TaNb5N6 (space group Pmm2) by GGA-PBEsol → lattice parameter a 2.933 angstrom, b 8.577 angstrom, cell parameter along the c axis 5.079 angstrom, calculated density 9.483 g/cm³, nearest-neighbor distance averaged over all atoms 2.211 angstrom
Au3AgCuIn (space group P-6m2), at p = 2.5 GPa by GGA-PBEsol → lattice parameter a 4.548 angstrom, cell parameter along the c axis 5.557 angstrom, calculated density 14.63 g/cm³, nearest-neighbor distance averaged over all atoms 2.648 angstrom, average first-shell bond length around the Au site 2.918 angstrom
chalcopyrite CuGaSe2, (001) plane strained biaxially by -0.8% by GGA-PBEsol → lattice parameter a 5.545 angstrom, cell parameter along the c axis 11.23 angstrom, calculated density 5.604 g/cm³, nearest-neighbor distance averaged over all atoms 2.397 angstrom, shortest Se–neighbor distance in the first coordination shell 2.382 angstrom, longest center-to-vertex distance in the Se coordination polyhedron 2.441 angstrom; vs measured: unstrained CuGaSe2 (I-42d): a = 5.596, c = 11.004 Å (298 K, X-ray diffraction); unstrained CuGaSe2 (chalcopyrite, I-42d): density 5.56 g/cm³
Mo3ReS6Se2 (space group P3m1), (0001) plane strained biaxially by +3% by PBE+D3(BJ) → lattice parameter a 3.255 angstrom, cell parameter along the c axis 24.06 angstrom, calculated density 6.200 g/cm³, nearest-neighbor distance averaged over all atoms 2.433 angstrom, shortest S–neighbor distance in the first coordination shell 2.374 angstrom, longest center-to-vertex distance in the S coordination polyhedron 2.424 angstrom
ordered Ga0.5Al0.5N (space group P3m1), at p = 2.5 GPa by GGA-PBEsol → lattice parameter a 3.134 angstrom, cell parameter along the c axis 10.14 angstrom, calculated density 4.803 g/cm³, nearest-neighbor distance averaged over all atoms 1.903 angstrom, shortest Al–neighbor distance in the first coordination shell 1.890 angstrom, longest center-to-vertex distance in the Al coordination polyhedron 1.900 angstrom
Gd2Re2O7Br2 (space group C2/m) by PBE+U → lattice parameter a 16.09 angstrom, b 3.859 angstrom, cell parameter along the c axis 6.710 angstrom, angle β between the conventional lattice vectors a and c 114.2 °
D022 VAl3, (001) plane strained biaxially by +3.6% by r2SCAN meta-GGA → lattice parameter a 3.877 angstrom, cell parameter along the c axis 8.121 angstrom, calculated density 3.589 g/cm³, nearest-neighbor distance averaged over all atoms 2.741 angstrom, shortest Al–neighbor distance in the first coordination shell 2.741 angstrom, longest center-to-vertex distance in the Al coordination polyhedron 2.807 angstrom; vs measured: unstrained VAl3 (D022, I4/mmm): a = 3.78, c = 8.321 Å
Na4Fe3ZnAs4 (space group Pmm2) by GGA-PBE → lattice parameter a 3.940 angstrom, b 7.932 angstrom, cell parameter along the c axis 7.297 angstrom, calculated density 4.548 g/cm³, nearest-neighbor distance averaged over all atoms 2.629 angstrom, shortest Fe–neighbor distance in the first coordination shell 2.415 angstrom